formula & space group & system & observed & method & remark & result \\
\hline
NaLiI$_2$O$_6$ & Pc & - & - & DFT-PBEsol & - & average electron effective mass 0.81 m₀ \\
Ru & Fm-3m & - & Ru (P63/mmc): volume 13.57 Å³/atom (diffraction) & PW91 & - & volume per atom 14 A^3/atom \\
IrGe & Pnma & +1% isotropic strain within the (001) plane & - & PET-OMat-S (machine-learned potential) & - & strain energy 2.681 meV/atom; average of the two in-plane principal stresses (tension taken as positive) 2.652 GPa \\
ordered Ge$_{0.5625}$Si$_{0.4375}$ & Pm & -1.2% isotropic strain within the (100) plane & - & Tersoff (force field) & - & volume per atom 21 A^3/atom \\
GaZnInO$_4$ & R3m & - & - & DFT-PBEsol & - & lowest optical phonon frequency at Γ (imaginary shown as negative) 86.71 1/cm \\
Zn$_4$S$_2$SeTe & P3m1 & - & - & PET-OMat-S (machine-learned potential) & - & lowest optical phonon frequency at Γ (imaginary shown as negative) 36.12 1/cm \\
AuCuHgI$_4$ & P222 & with the lattice vectors of AgCuHgI$_4$ & - & optB88-vdW+U & - & hole effective mass (harmonic mean over directions) 0.364 m₀ \\
cubic perovskite BaRuO$_3$ & - & - & - & DFT-PBE & - & density of states within about 0.2 eV of the Fermi energy 0.494 states/eV per atom; spin polarization near E$_F$ -2.60 % \\
RuCoNi$_2$Si$_8$ & R3m & pressure: 6 GPa & - & DFT-PBEsol & - & a-axis lattice constant 3.762 angstrom; unit-cell parameter c 37.72 angstrom; ρ$_{calc}$ 5.410 g/cm3; average nearest-neighbour interatomic distance 2.288 angstrom \\
Fe$_3$Mn$_6$GeSi$_2$ & P$\bar{3}$m1 & -2.25% isotropic strain within the (0001) plane & - & MACE-MPA-0 (machine-learned potential) & - & volume per atom 11 A^3/atom \\
Hf$_3$Mo$_3$C$_4$Si$_2$ & P$\bar{3}$m1 & - & - & revPBE & - & computed electronic band gap 0.0 eV \\
FeTaO2Se2 & P2/m & +1.5% uniaxial strain along [001] & - & DFT-PBEsol & - & magnetic moment 0.0 Bohr magnetons per atom \\
K$_2$LaAlTe$_4$ & C2/m & - & - & DFT-PBE & - & incompressibility 26 GPa \\
ReMoS4 & P-3m1 & - & - & MACE-MPA-0 (machine-learned potential) & doubtful: it includes the strain energy of another functional's geometry & ΔH$_f$ -0.6 eV/atom \\
MnFeB$_8$ & C2/m & - & - & DFT-PBE & - & Mn-site bond length averaged over the 12 nearest neighbours 2.144 angstrom \\
In$_2$AlP$_2$As & Imm2 & uniaxial [010] strain of -1% & - & DFT-PBE & - & average electron effective mass 0.08 m₀ \\